When tetragonal perovskite rubidium tantalate (P4mm) is calculated with DFT (LDA), the V/N is 12.7 Å3/atom. Experiment gives RbTaO3 (C2/m) a volume of 16.53 Å³/atom (diffraction).

We ran DFT-PBEsol on hexagonal CCaFKO3 (P-6m2) (-1.2% biaxial strain in the (0001) plane) and found that its V/N is 13.9 Å3/atom. Measurements on unstrained CCaFKO3 (P-6m2) find a volume of 14.34 Å³/atom (295 K, diffraction).

When Al3S4 (Fd-3m) is calculated with DFT-PBEsol, the V/N is 17.8 Å3/atom.

We ran DFT-r2SCAN on orthorhombic Ir2O7Sr3 (Ccce) (+2% uniaxial strain along [100]) and found that its V/N is 13.3 Å3/atom.

When orthorhombic AsPRu (Pmn21) (-2.25% uniaxial strain along [001]) is calculated with DFT-PBEsol, the V/N is 15.2 Å3/atom.

We ran DFT-PBEsol on CSi7 (P3m1) (at 3 GPa) and found that its V/N is 16.9 Å3/atom.

We ran PBE+U on orthorhombic F7HfKMn (Cmcm) and found that its V/N is 15.3 Å3/atom.

When tetragonal CuLi2NaSe4Zr (P-42m) is calculated with PET-OMat-S (machine-learned potential), the V/N is 26.7 Å3/atom.

We ran DFT-PBEsol on rhombohedral Co7Ge3Si3Ti4 (R3m) (-2% biaxial strain in the (0001) plane) and found that its V/N is 12.0 Å3/atom.

When tetragonal GeSi2Sn (P-4m2) (+1% biaxial strain in the (001) plane) is calculated with DFT-PBEsol, the V/N is 24.3 Å3/atom.

When monoclinic Mo4Se5Te3 (Pm) (-0.5% biaxial strain in the (001) plane) is calculated with SevenNet-0+D3(BJ) (machine-learned potential), the V/N is 21.9 Å3/atom.

When YScAlN3 (P3m1) is calculated with DFT-PBE, the V/N is 11.6 Å3/atom.

We ran DFT-PBE on trigonal Li2MgO8P2Pb (P-3) (+0.8% uniaxial strain along [11-20]) and found that its V/N is 11.2 Å3/atom.

When rock-salt yttrium monosulfide (Fm-3m) is calculated with PET-OMAD-S (machine-learned potential), the V/N is 20.3 Å3/atom. Experiment gives it a volume of 20.65 Å³/atom (diffraction).

When PdSe2 (Pa-3) (-0.75% biaxial strain in the (110) plane) is calculated with DFT (LDA), the V/N is 18.7 Å3/atom. In the lab, unstrained PdSe2 (Pbca) shows a volume of 21.20 Å³/atom (diffraction).

We ran DFT-PBE on trigonal Hg2SSe (P3m1) (+2.4% biaxial strain in the (0001) plane) and found that its V/N is 29.6 Å3/atom.

When trigonal C2Pb3Sn (P-3m1) is calculated with DFT-r2SCAN, the V/N is 25.2 Å3/atom.

We ran r²SCAN+rVV10 on hexagonal GeO4Si (P63mc) and found that its V/N is 18.7 Å3/atom.

When monoclinic Cd3Se4Zn (P21) is calculated with DFT-r2SCAN, the V/N is 27.2 Å3/atom.

We ran DFT-PBEsol on monoclinic Al6TaTi (C2/m) (+1% biaxial strain in the (001) plane) and found that its V/N is 15.8 Å3/atom.

When trigonal INSb4 (P3m1) is calculated with rev-vdW-DF2, the V/N is 26.2 Å3/atom.

When monoclinic Ga5InN6 (Cm) is calculated with SevenNet-0 (machine-learned potential), the V/N is 12.4 Å3/atom.

We ran DFT-PBEsol on rhombohedral CaGa2 (R-3m) and found that its V/N is 23.8 Å3/atom.

When trigonal As2In3Sb (P3m1) is calculated with DFT-PBEsol, the V/N is 30.3 Å3/atom.